Computed values

crystal & space group & case & measured & theory & remark & result \\
\hline
ordered NbCoSi$_{0.5}$Ge$_{0.5}$ & P2$_{1}$/m & (2+2) SL & - & r²SCAN & - & ρ$_{calc}$ 8.262 g/cm3; ⟨d$_{NN}$⟩ 2.415 Å; unit-cell edge length a 6.264 Å; b lattice parameter 3.675 Å; length of lattice vector c 7.061 Å; β (conventional cell) 90.47 ° \\
C15 NbCo$_{2}$ & Fd$\bar{3}$m & - & a = 6.75 Å (MgCu2 type (C15)) & r²SCAN & - & ρ$_{calc}$ 9.434 g/cm3; ⟨d$_{NN}$⟩ 2.494 Å; unit-cell edge length a 6.670 Å; average distance from Nb to its 16 nearest neighbors 2.796 Å \\
TaTi & P4/nmm & (2+2) SL & - & r²SCAN & - & ρ$_{calc}$ 10.74 g/cm3; ⟨d$_{NN}$⟩ 2.822 Å; unit-cell edge length a 3.300 Å; length of lattice vector c 6.501 Å; average distance from Ta to its 8 nearest neighbors 2.822 Å; average distance from Ti to its 8 nearest neighbors 2.865 Å \\
CsRbCd2SbBi & Pma2 & 2 + 2 superlattice & - & r²SCAN & - & ρ$_{calc}$ 5.807 g/cm3; ⟨d$_{NN}$⟩ 3.257 Å; unit-cell edge length a 7.065 Å; b lattice parameter 14.12 Å; length of lattice vector c 8.872 Å; average distance from Rb to its 9 nearest neighbors 3.842 Å \\
ordered Ba$_{0.5}$Ca$_{0.5}$S$_{0.5}$Te$_{0.5}$ & P2$_{1}$/m & - & - & r²SCAN & - & ρ$_{calc}$ 4.288 g/cm3; ⟨d$_{NN}$⟩ 3.067 Å; unit-cell edge length a 7.837 Å; b lattice parameter 4.498 Å; length of lattice vector c 7.841 Å; β (conventional cell) 109.2 ° \\
TaS2 & R-3m & - & TaS2 (trigonal): density 7.16 g/cm³ (powder, x-ray diffraction) & r2SCAN+D3(BJ) & - & ρ$_{calc}$ 6.869 g/cm3; ⟨d$_{NN}$⟩ 2.465 Å; unit-cell edge length a 3.363 Å; length of lattice vector c 18.14 Å; average distance from S to its 3 nearest neighbors 2.465 Å \\
AuInGeSe2S2 & P-4 & 2 + 2 superlattice & - & PBEsol & - & ρ$_{calc}$ 6.095 g/cm3; ⟨d$_{NN}$⟩ 2.365 Å; unit-cell edge length a 5.522 Å; length of lattice vector c 10.84 Å; average distance from Se to its 3 nearest neighbors 2.536 Å; average distance from S to its 3 nearest neighbors 2.404 Å \\
MgCdC3 & P2/m & 1 + 1 superlattice & - & r²SCAN & - & ρ$_{calc}$ 4.720 g/cm3; ⟨d$_{NN}$⟩ 1.728 Å; unit-cell edge length a 5.187 Å; b lattice parameter 4.705 Å; length of lattice vector c 5.240 Å; β (conventional cell) 108.1 ° \\
Cs$_{3}$Ag$_{2}$I & P4/mmm & - & - & r²SCAN & - & ρ$_{calc}$ 4.456 g/cm3; ⟨d$_{NN}$⟩ 3.894 Å; unit-cell edge length a 4.521 Å; length of lattice vector c 13.52 Å; mean nearest-neighbor distance d$_{NN}$(Ag) 3.844 Å \\
LaCoGe3 & I4mm & - & a = 4.351, c = 9.872 Å (tetragonal BaNiSn3 type, 300 K, powder X-ray diffraction) & r²SCAN & - & ρ$_{calc}$ 7.451 g/cm3; ⟨d$_{NN}$⟩ 2.486 Å; unit-cell edge length a 4.338 Å; length of lattice vector c 9.845 Å; mean nearest-neighbor distance d$_{NN}$(Ge) 2.333 Å \\
Y$_{2}$Cr$_{2}$In & Cmmm & - & - & r²SCAN & - & ρ$_{calc}$ 6.082 g/cm3; ⟨d$_{NN}$⟩ 2.623 Å; unit-cell edge length a 3.411 Å; b lattice parameter 13.89 Å; length of lattice vector c 4.572 Å; average distance from Cr to its 2 nearest neighbors 2.182 Å \\
TaNb3Co4 & I4mm & - & - & r²SCAN & - & ρ$_{calc}$ 10.23 g/cm3; ⟨d$_{NN}$⟩ 2.514 Å; unit-cell edge length a 4.449 Å; length of lattice vector c 11.41 Å; average distance from Co to its 9 nearest neighbors 2.601 Å \\
ordered YTa$_{0.5}$Nb$_{0.5}$O$_{4}$ & I$\bar{4}$ & (1+1) SL & - & r²SCAN & - & ρ$_{calc}$ 6.486 g/cm3; ⟨d$_{NN}$⟩ 1.955 Å; unit-cell edge length a 5.201 Å; length of lattice vector c 10.97 Å; average distance from Nb to its 4 nearest neighbors 1.875 Å; average distance from Ta to its 4 nearest neighbors 1.882 Å \\
Pd$_{2}$CuNiIn$_{4}$Bi$_{2}$ & P3m1 & (1+1) SL & - & r²SCAN & - & ρ$_{calc}$ 9.520 g/cm3; ⟨d$_{NN}$⟩ 2.779 Å; unit-cell edge length a 4.487 Å; length of lattice vector c 12.13 Å; average distance from Ni to its 11 nearest neighbors 2.930 Å; average distance from Cu to its 11 nearest neighbors 2.979 Å \\
Hf$_{2}$CoPt & P2$_{1}$/m & - & - & r²SCAN & - & ρ$_{calc}$ 14.88 g/cm3; ⟨d$_{NN}$⟩ 2.642 Å; unit-cell edge length a 5.295 Å; b lattice parameter 4.173 Å; length of lattice vector c 6.540 Å; β (conventional cell) 109.2 ° \\
Co4Ni4N & Pmm2 & 2 + 2 superlattice & - & PBEsol & - & ρ$_{calc}$ 8.965 g/cm3; ⟨d$_{NN}$⟩ 1.982 Å; unit-cell edge length a 5.029 Å; b lattice parameter 7.111 Å; length of lattice vector c 5.020 Å; mean nearest-neighbor distance d$_{NN}$(Co) 1.996 Å \\
ordered TiPdSi$_{0.5}$Ge$_{0.5}$ & Pmn2$_{1}$ & - & - & r²SCAN & - & ρ$_{calc}$ 7.507 g/cm3; ⟨d$_{NN}$⟩ 2.503 Å; unit-cell edge length a 3.803 Å; b lattice parameter 6.378 Å; length of lattice vector c 7.464 Å; average distance from Pd to its 4 nearest neighbors 2.476 Å \\
Rh2SnSiS2 & P-1 & 4 + 4 superlattice & - & r²SCAN & - & ρ$_{calc}$ 6.705 g/cm3; ⟨d$_{NN}$⟩ 2.355 Å; unit-cell edge length a 6.023 Å; b lattice parameter 6.049 Å; length of lattice vector c 11.45 Å; average distance from Sn to its 4 nearest neighbors 2.590 Å \\
ordered ZnSe$_{0.5}$S$_{0.5}$ & P3m1 & (2+2) SL & - & r²SCAN & - & ρ$_{calc}$ 4.754 g/cm3; ⟨d$_{NN}$⟩ 2.371 Å; unit-cell edge length a 3.903 Å; length of lattice vector c 12.80 Å; average distance from S to its 4 nearest neighbors 2.360 Å; average distance from Se to its 4 nearest neighbors 2.429 Å \\
Li3AgH4Se2S2 & P2 & 2 + 2 superlattice & - & HSE06 & - & ρ$_{calc}$ 2.774 g/cm3; ⟨d$_{NN}$⟩ 1.789 Å; unit-cell edge length a 5.818 Å; b lattice parameter 5.789 Å; length of lattice vector c 12.62 Å; β (conventional cell) 92.09 ° \\
Rb2AlGaS4 & C2 & 1 + 1 superlattice & - & HSE06 & - & ρ$_{calc}$ 2.507 g/cm3; ⟨d$_{NN}$⟩ 2.532 Å; unit-cell edge length a 12.44 Å; b lattice parameter 7.175 Å; length of lattice vector c 5.876 Å; β (conventional cell) 88.64 ° \\
Ca2MgBeSb2H2 & P3m1 & 3 + 3 superlattice & - & HSE06 & - & ρ$_{calc}$ 3.757 g/cm3; ⟨d$_{NN}$⟩ 2.115 Å; unit-cell edge length a 4.328 Å; length of lattice vector c 29.34 Å; mean nearest-neighbor distance d$_{NN}$(Be) 1.439 Å; mean nearest-neighbor distance d$_{NN}$(Mg) 1.879 Å \\
Ti6TeS & Amm2 & 1 + 1 superlattice & - & r²SCAN & - & ρ$_{calc}$ 5.531 g/cm3; ⟨d$_{NN}$⟩ 2.582 Å; unit-cell edge length a 8.062 Å; b lattice parameter 3.436 Å; length of lattice vector c 9.685 Å; average distance from S to its 9 nearest neighbors 2.576 Å \\
MgPb$_{2}$SnS$_{4}$ & C2/m & - & - & HSE06 & - & ρ$_{calc}$ 5.961 g/cm3; ⟨d$_{NN}$⟩ 2.733 Å; unit-cell edge length a 13.54 Å; b lattice parameter 4.045 Å; length of lattice vector c 7.094 Å; β (conventional cell) 100.6 ° \\
SrRhNiBiSb & P4/nmm & 1 + 1 superlattice & - & r²SCAN & - & ρ$_{calc}$ 8.667 g/cm3; ⟨d$_{NN}$⟩ 2.753 Å; unit-cell edge length a 4.617 Å; length of lattice vector c 10.43 Å; average distance from Sb to its 4 nearest neighbors 2.622 Å; average distance from Bi to its 4 nearest neighbors 2.693 Å \\
ordered Cr$_{4}$In$_{0.5}$Ga$_{0.5}$ & P4/n & (2+2) SL & - & r²SCAN & - & ρ$_{calc}$ 8.075 g/cm3; ⟨d$_{NN}$⟩ 2.453 Å; unit-cell edge length a 6.515 Å; length of lattice vector c 5.818 Å; average distance from Ga to its 14 nearest neighbors 2.707 Å; average distance from In to its 14 nearest neighbors 2.734 Å \\
ordered Ta$_{1.5}$Nb$_{1.5}$Te & R$\bar{3}$ & (2+2) SL & - & r²SCAN & - & ρ$_{calc}$ 12.21 g/cm3; ⟨d$_{NN}$⟩ 2.708 Å; unit-cell edge length a 7.451 Å; length of lattice vector c 18.27 Å; average distance from Nb to its 14 nearest neighbors 3.064 Å; average distance from Ta to its 14 nearest neighbors 3.061 Å \\
V$_{2}$FeRu & Pmma & (4+4) SL & - & PBEsol & - & ρ$_{calc}$ 8.707 g/cm3; ⟨d$_{NN}$⟩ 2.460 Å; unit-cell edge length a 4.129 Å; b lattice parameter 2.911 Å; length of lattice vector c 16.42 Å; average distance from Ru to its 8 nearest neighbors 2.566 Å \\
Ru2BiSb & P21/c & 2 + 2 superlattice & - & r²SCAN & - & ρ$_{calc}$ 11.39 g/cm3; ⟨d$_{NN}$⟩ 2.631 Å; unit-cell edge length a 7.573 Å; b lattice parameter 6.802 Å; length of lattice vector c 6.035 Å; β (conventional cell) 90.21 ° \\
FeCo2Ir2ZnGa2 & P4mm & 1 + 1 superlattice & - & PBEsol & - & ρ$_{calc}$ 12.78 g/cm3; ⟨d$_{NN}$⟩ 2.482 Å; unit-cell edge length a 4.138 Å; length of lattice vector c 5.790 Å; average distance from Ir to its 8 nearest neighbors 2.588 Å; average distance from Co to its 8 nearest neighbors 2.466 Å \\
MgMnO$_{8}$W$_{2}$ & P2, monoclinic & periodic 1/1 multilayer & - & HSE06 & not the ground state & ρ$_{calc}$ 7.064 g/cm3; ⟨d$_{NN}$⟩ 1.872 Å; unit-cell edge length a 4.758 Å; b lattice parameter 5.736 Å; length of lattice vector c 4.953 Å; β (conventional cell) 90.93 ° \\
BaPt2CuAgAu & Pma2 & 2 + 2 superlattice & - & r²SCAN & - & ρ$_{calc}$ 12.42 g/cm3; ⟨d$_{NN}$⟩ 2.769 Å; unit-cell edge length a 8.690 Å; b lattice parameter 5.690 Å; length of lattice vector c 9.691 Å; average distance from Cu to its 8 nearest neighbors 2.710 Å \\